Simulation summary

1. rhombohedral InSe (0001) deposited on cubic BAs (110), lattice match 3: r2SCAN+rVV10 work per unit area to separate the interface into two free surfaces 0.259 J/m², shortest distance across the interface 3.61 Å, dipole potential step across the interface -0.00486 eV
2. Cu3Sn (Cmcm): r2SCAN volume 14 Å3/atom [experimental value: volume = 14.29 Å³/atom (293 K, diffraction)]
3. P63/mmc Mg(10-10) on Fm-3m PbSe(100): r2SCAN+rVV10 (remark: this method failed a lab check: work of separation) work per unit area to separate the interface into two free surfaces 0.782 J/m²
4. cubic Si (110)/orthorhombic BiVO4 (010) heterostructure: r2SCAN+rVV10 with HSE06 band edges ΔEv (Si relative to BiVO4) 2.55 eV, ΔEc (Si relative to BiVO4) 0.120 eV
5. MgS0.75Te0.25/Hg0.3125Zn0.6875S0.5Se0.5 on GaAs(001): HSE06+SOC ΔEc (Hg0.3125Zn0.6875S0.5Se0.5 relative to MgS0.75Te0.25) -1.28 eV, ΔEv (MgS0.75Te0.25 relative to Hg0.3125Zn0.6875S0.5Se0.5) -0.0286 eV, calculated bandgap of MgS0.75Te0.25 2.95 eV, calculated bandgap of Hg0.3125Zn0.6875S0.5Se0.5 1.64 eV
6. Lu3Si5 on Cd2SeTe(110): r2SCAN with HSE06 band edges (remark: this method failed a lab check: a barrier's change between two contacts on one III–V crystal; this method failed a lab check: a barrier's change between two nitrides or other such compounds on Si or Ge) n-SBH -0.184 eV, p-SBH 1.28 eV
7. hexagonal Zr3Al3C5 (0001) deposited on orthorhombic GeSe (100): r2SCAN+rVV10 (remark: this method failed a lab check: work of separation) work per unit area to separate the interface into two free surfaces 1.28 J/m²
8. cubic YZn (100) deposited on bcc W (100): r2SCAN+rVV10 work per unit area to separate the interface into two free surfaces 4.32 J/m², shortest distance across the interface 2.55 Å, ΔΦ (YZn relative to W) -0.145 eV
9. hexagonal Sr (0001) deposited on tetragonal Cs2HgO2 (101), lattice match 3: r2SCAN+rVV10 shortest distance across the interface 2.32 Å, dipole potential step across the interface 1.95 eV
10. monoclinic Ba3P14 (010)/tetragonal SnO2 (100) heterostructure, lattice match 2: r2SCAN+rVV10 with HSE06 band edges ΔEv (Ba3P14 relative to SnO2) 2.41 eV, ΔEc (Ba3P14 relative to SnO2) 1.99 eV
11. Sb (0001) on brookite-structured TiO2 (110): r2SCAN+rVV10 with HSE06 band edges n-SBH 0.562 eV
12. Fd-3m Ge(111) on Fm-3m K2SnCl6(111): r2SCAN+rVV10 with HSE06 band edges ΔEv (Ge relative to K2SnCl6) 1.93 eV, ΔEc (Ge relative to K2SnCl6) -1.10 eV